Simulation summary

Calculations on the (110) surface plane of nickel copper oxide (NiCuO₄) (Imma) (4.0 Å thick film) with PBE yield a magnetization M of 0.18 μB per atom.
With r²SCAN+D3(BJ), we obtain for the neutral v_{O} defect (next to 1 Al) in indium gallium aluminum oxide (In₂GaAlO₆) (P6̄m2) (30-site supercell) a calculated largest gap near EF of 1.277 eV and a calculated gap between the highest occupied and lowest unoccupied levels of 1.036 eV.
Calculations on the (11-20) surface of LiBiO3 (R-3c) (10.8 Å film) with PBEsol yield an ionization potential (IP) of 7.34 eV.
Calculations on the (010) surface plane of titanium chromium nitride (Ti₃CrN₄) (C2/m) (5.9 Å thick film) with PBEsol yield a magnetization M of 0.22 μB per atom.
Calculations on a thin film exposing the (010) face of yttrium scandium indium nitride (Y₃Sc₂InN₆) (~7 Å slab cut parallel to {110} of the tetragonal parent structure, with Ga occupying the outermost Y sites) with PBE yield a nearest-neighbor distance averaged over all atoms of 2.228 Å, a thickness between the outermost atoms of 4.615 Å and a substituent–host NN distance in the slab of 2.138 Å.
With SevenNet-0 (machine-learned potential), we obtain for ordered Sc₀.₆In₀.₄N (C2/m) a GH of 92.30 GPa, an E_Hill of 237.0 GPa, a Poisson's ratio from the Hill-averaged bulk and shear moduli of 0.284, an aggregate compressional wave velocity VP of 7.155 km s⁻¹, a polycrystalline shear wave velocity of 3.933 km s⁻¹ and a Debye temperature (elastic) of 568.6 K.
With HSE06+D3(BJ), we obtain for the (110) zinc-blende CSn surface (H-terminated 7.1 Å slab) an ionization potential (IP) of 5.08 eV.
In the lab, FeNi3 (Pm-3m) shows a volume of 11.14 Å³/atom (diffraction). Calculations on L12 FeNi₃ with MEAM (force field) yield a volume per atom of 11.2 A^3/atom.